Computed values

Br1 Cs2 F2 I3 Ru1 in Fmm2 was studied in r2SCAN, where its atomic volume equals 38.3 Å3/atom.
Within PBEsol, Co4 Cu2 Ni1 Pd1 in P4/mmm is found to have an atomic volume of 11.2 Å3/atom.
Within PET-MAD-S 1.6 (machine-learned potential), Ba2 Mo1 S4 in I4/mmm is found to have an atomic volume of 24.8 Å3/atom.
BaBiS2F in P4/nmm was studied in LDA, where its atomic volume equals 23.7 Å3/atom.
iridium monosilicide in P2₁/c was studied in PBEsol, where its atomic volume equals 13.6 Å3/atom. In experiments on IrSi (Pnma), the volume is 13.99 Å³/atom (diffraction).
MgZn3Se3Te in R3m was studied in PET-MAD-S 1.6 (machine-learned potential), where its atomic volume equals 25.1 Å3/atom.
Within PET-MAD-S 1.6 (machine-learned potential), gallium(II) sulfide in Pnnm is found to have an atomic volume of 22.6 Å3/atom. In the lab, GaS (P63/mmc) shows a volume of 21.57 Å³/atom (diffraction).
Mo8 Nb1 Ta2 in C2/m was studied in r2SCAN, where its atomic volume equals 16.2 Å3/atom.